TiLiO₂ in P4/mmm by vdW-DF → volume 9.1 Å³/atom
ordered Sn₀.₁₂₅Ge₀.₇₅Si₀.₁₂₅ in Cm, (001) in-plane biaxial strain of -3% by PET-OMAD-S (machine-learned potential) → volume 22.9 Å³/atom
AgNb in R3̄m by PET-OMAD-S (machine-learned potential) → volume 17.0 Å³/atom
ZrTi3O8 in C222 by GFN1-xTB (tight binding) → volume 10.8 Å³/atom
ordered In₀.₅Ga₀.₅N in P3m1, (101̄0) in-plane biaxial strain of -1% by PET-OMat-S (machine-learned potential) → volume 13.7 Å³/atom
AlGaIn₅N₇ in R3m, (0001) in-plane biaxial strain of +2.4% by MACE-MPA-0 (machine-learned potential) → volume 15.2 Å³/atom
SnSi₂O₆ in C2 by rigid-ion Morse (force field) → volume 14.8 Å³/atom
HfZrGe4Si2O16 in C2/m by PET-MAD-S 1.6 (machine-learned potential) → volume 9.7 Å³/atom
C40 VGe₂ in P6₄22 by GGA-PBEsol → volume 14.2 Å³/atom
PbSi₄CGe₄ in Imm2, (001) in-plane biaxial strain of +1% by GGA-PBE → volume 21.5 Å³/atom
Sn₂NbS₆ in P3̄m1 by DFT-LDA → volume 20.4 Å³/atom
ordered Sr₀.₅Ba₀.₅O in R3̄m, external pressure of 4 GPa by rigid-ion Morse (force field) → volume 17.8 Å³/atom
NaAlSi in P4/nmm, +2.25% biaxial strain in the (001) plane by DFT-LDA → volume 20.4 Å³/atom; vs measured: unstrained NaAlSi (P4/nmm): volume 21.03 Å³/atom (diffraction)
ordered MgSe₀.₂₅Te₀.₇₅ in Cm, (001) in-plane biaxial strain of -1.5% by PET-OMAD-S (machine-learned potential) → volume 31.0 Å³/atom
fcc Ir by GGA-PBE → volume 14.5 Å³/atom; vs measured: volume 14.15 Å³/atom (diffraction)
Sn₂K₂Se₅ in C2/c, external pressure of 1.5 GPa by DFT-LDA → volume 26.8 Å³/atom
Sn₃Ge₄Te₇ in C2/m by r²SCAN → volume 29.0 Å³/atom
Ga2AlBAs4 in Pm by GFN1-xTB (tight binding) → volume 20.3 Å³/atom
KLiTa2O6 in R32 by GGA-PBEsol → volume 12.0 Å³/atom
NiFe₂ in Fd3̄m by MACE-MPA-0 (machine-learned potential) → volume 11.8 Å³/atom
GeSSe in P3m1, +1% [11̄00] uniaxial strain by DFT-LDA → volume 20.1 Å³/atom
ordered PbGe₀.₅Si₂.₅ in Cm by PET-OMAD-S (machine-learned potential) → volume 24.6 Å³/atom
Zn₂PbSeTe₂ in Imm2 by r²SCAN → volume 31.8 Å³/atom
cubic PbCsCl₃ in Pm3̄m by GGA-PBE → volume 37.5 Å³/atom; vs measured: volume 35.22 Å³/atom (diffraction)
Cu2HgBr4 in I-42m by PET-OMAD-S (machine-learned potential) → volume 26.5 Å³/atom
zinc-blende AlP, -1.6% [110] uniaxial strain by GFN1-xTB (tight binding) → volume 21.3 Å³/atom
B2 FeCo by AM05 → volume 10.9 Å³/atom; vs measured: volume 11.66 Å³/atom (diffraction)
FeSc₂Mg₈ in P4/mmm by GGA-PBE → volume 22.3 Å³/atom
B1 PbSe, (001) in-plane biaxial strain of -1.6% by GGA-PBE → volume 29.1 Å³/atom; vs measured: unstrained PbSe (Fm-3m): volume 28.67 Å³/atom (298 K, diffraction)
Al₃NPAs in P3m1, (0001) in-plane biaxial strain of -1.6% by GGA-PBE → volume 17.6 Å³/atom
AlBNP in P-6m2, +2% biaxial strain in the (0001) plane by PET-OMat-S+D3(BJ) (machine-learned potential) → volume 14.7 Å³/atom
AlGaZnO₄ in Imma, (100) in-plane biaxial strain of +1.5% by DFT-LDA → volume 9.9 Å³/atom